KBiHf2O6 (Amm2, no. 38)
functional: MACE-MPA-0 (machine-learned potential)
volume: 15 Å³ per atom

TiNb2N3 (I4/mmm)
functional: MACE-MPA-0 (machine-learned potential)
volume: 10 Å³ per atom

FeAl (Pm-3m), at 5 GPa
functional: MEAM (force field)
volume: 12 Å³ per atom
measured: FeAl (Pm-3m) at ambient pressure: volume 12.32 Å³/atom (diffraction)

GeHfO4 (P2_1/c, no. 14)
functional: r2SCAN
volume: 11 Å³ per atom
measured: GeHfO4 (I41/a): volume 10.34 Å³/atom (diffraction)

CaCu5-type LaCo5, -1% (0001) biaxial strain
functional: PBEsol
volume: 14 Å³ per atom
measured: unstrained LaCo5 (P6/mmm): volume 14.96 Å³/atom (diffraction)

Cd2SiMoO7 (Cm), -1% uniaxial strain along [010]
functional: PBEsol
volume: 14 Å³ per atom

NiAs-type BeSe
functional: GFN1-xTB (tight binding)
volume: 15 Å³ per atom

BiSbSe3 (R3m), at 8 GPa
functional: PBEsol
volume: 23 Å³ per atom

Ge3Sn (Cmmm, no. 65)
functional: PBEsol
volume: 21 Å³ per atom

Li2BiNbO6 (R3, no. 146)
functional: PET-OMAD-S (machine-learned potential)
volume: 11 Å³ per atom

defect chalcopyrite ZnGa2S4
functional: PBE
volume: 22 Å³ per atom

SrNi2As2 (I4/mmm, no. 139), at 1.5 gigapascals
functional: PBE
volume: 18 Å³ per atom

ScTaMn4 (P-6m2, no. 187), +1.6% (0001) biaxial strain
functional: PBEsol
volume: 13 Å³ per atom

SbNiO2F2 (C2/c, no. 15)
functional: PBE+U
volume: 14 Å³ per atom

HfTi7Si7Ge (Pm), at 4.5 GPa
functional: PBEsol
volume: 15 Å³ per atom

CSiO4 (P-3m1, no. 164)
functional: MACE-MPA-0 (machine-learned potential)
volume: 14 Å³ per atom